First-principles data

- SrNiSn₂Ge (No. 107), V_Ge×, 25-atom simulation cell: HSE03 near-Fermi-level density of states (DOS, window half-width ≈ 0.4 eV) 0.323 states/eV per atom
- quaternary Heusler MnRhCoSn (No. 216): r2SCAN meta-GGA magnetization M 1.3 μB/atom [experiment: saturation moment per atom 1.208 μB (5 K, SQUID magnetometry)]
- BiTeS2O (P4/nmm): r2SCAN meta-GGA mean atomic volume 21 Å3/atom
- Al₃NP₂ (No. 156), V_Al× (site 6 of 6), 48-atom simulation cell: TM (remark: doubtful: the moment doesn't fit the electron count, so bands are partly filled on this k-mesh) net spin magnetic moment per cell 2 μ_B, maximum atom-resolved spin moment 0.407 μ_B